Calculated properties

| Formula | Symmetry | experiment | Functional | Remark | Average volume per atom [A^3/atom] |
|---|---|---|---|---|---|
| Al2Si2O7 | #12 | - | DFT-r2SCAN | - | 9.8 |
| Ni3Sn-type UPt3 | - | volume 17.62 Å³/atom (diffraction) | rVV10 | doubtful | 18.6 |
| Na4MoN2O2 | #2 | - | DFT-r2SCAN | - | 14.8 |
| Y2CoPdC | #12 | - | PET-OMat-S (machine-learned potential) | - | 17.8 |